formula & space group & functional & result & experiment \\
\hline
SrCrSn$_{2}$F$_{8}$ & #47 & r2SCAN+U & avg. Bader vol. (Sr) 16.9 Å^3; avg. Bader vol. (Cr) 11.2 Å^3; avg. Bader vol. (Sn) 19.5 Å^3; avg. Bader vol. (F) 14.6 Å^3 & - \\
CsEu(BH4)3 & P21212 & DFT (r2SCAN) & cell volume per atom 11 Å³ per atom & - \\
LaRuAsN & #129 & DFT (r2SCAN) & magnitude of e²qQ/h at the Ru site 40.1 MHz; Ru NQR frequency ν$_{NQR}$ (highest line) 12.0 MHz; principal EFG component V$_{zz}$ at the As site 11.3 ×10²¹ V/m²; η$_{Q}$(As) 0.00; magnitude of e²qQ/h at the As site 85.3 MHz; As NQR frequency ν$_{NQR}$ (highest line) 42.6 MHz & - \\
Sm$_{2}$GeB$_{2}$O$_{8}$ & #60 & DFT (r2SCAN) & cell volume per atom 11 Å³ per atom & volume = 10.91 Å³/atom (293 K, diffraction) \\